Computed values

- kalistrontite (K₂Sr(SO₄)₂): DFT-r2SCAN volume per atom 13.8 Å^3/atom
- FeNi₇ [Fm-3m, no. 225]: DFT-r2SCAN volume per atom 10.7 Å^3/atom
- K₄P₂O₆·4H₂O [Cc, no. 9]: r2SCAN+rVV10 volume per atom 11.8 Å^3/atom [experimental value: volume 12.09 Å³/atom (100 K, diffraction)]
- Ca₂Rh₅B₄ [Fmmm, no. 69]: DFT-r2SCAN volume per atom 13.6 Å^3/atom [experimental value: volume 13.54 Å³/atom (diffraction)]
- rock-salt DyP: DFT-r2SCAN volume per atom 22.7 Å^3/atom
- Y₂PbTe [R-3m, no. 166]: r2SCAN+rVV10 volume per atom 30.2 Å^3/atom
- Zn₂HfO₄ [C2/m, no. 12]: r2SCAN+rVV10 volume per atom 12.4 Å^3/atom
- zinc-blende CdS [F-43m]: r2SCAN+rVV10 volume per atom 25.0 Å^3/atom [experimental value: volume 24.81 Å³/atom (diffraction)]
- LaZnAl [C2/m, no. 12]: DFT-r2SCAN volume per atom 23.1 Å^3/atom
- perovskite TmMnO₃: r2SCAN+U volume per atom 11.0 Å^3/atom
- anilite Cu₇S₄: r2SCAN+rVV10 volume per atom 15.0 Å^3/atom [experimental value: volume 15.48 Å³/atom (diffraction)]
- Mn₃Co₄Ge [R-3m, no. 166]: DFT-r2SCAN volume per atom 11.5 Å^3/atom
- Cs₂CuF₆ [I4/mmm, no. 139]: DFT-r2SCAN volume per atom 19.8 Å^3/atom [experimental value: Cs2CuF6 (Fm-3m): volume 19.41 Å³/atom (diffraction)]
- Cu₄Mo₅O₁₇ [P-1, no. 2]: r2SCAN+U volume per atom 12.2 Å^3/atom [experimental value: volume 12.15 Å³/atom (diffraction)]
- ordered Zr₀.₈Ti₀.₂N [I4/m, no. 87]: DFT-r2SCAN volume per atom 11.6 Å^3/atom
- NiMnF₆ [R-3, no. 148]: r2SCAN+U volume per atom 11.5 Å^3/atom
- Ba₂Mg(CO₃)₃ [P31c, no. 159]: DFT-r2SCAN volume per atom 13.4 Å^3/atom
- VCr3 [Fm-3m]: OFR2 volume per atom 11.6 Å^3/atom
- Na₆TeO₆ [P2₁/c, no. 14]: DFT-r2SCAN volume per atom 12.0 Å^3/atom
- chalcopyrite CuGaS₂ [I-42d, no. 122]: DFT-r2SCAN volume per atom 18.6 Å^3/atom [experimental value: volume 18.75 Å³/atom (diffraction)]
- TmMn4Si2 [P42/mnm]: DFT-r2SCAN volume per atom 15.6 Å^3/atom
- ordered Cd₀.₈Zn₀.₂O [Cmc2₁, no. 36]: DFT-HSE06 volume per atom 15.3 Å^3/atom
- K2NiF4-type Ba₂ZrO₄: DFT-HSE06 volume per atom 16.8 Å^3/atom [experimental value: volume 17.16 Å³/atom (diffraction)]
- Cd₂ZnSe₂S [Cmc2₁, no. 36]: r2SCAN+rVV10 volume per atom 25.1 Å^3/atom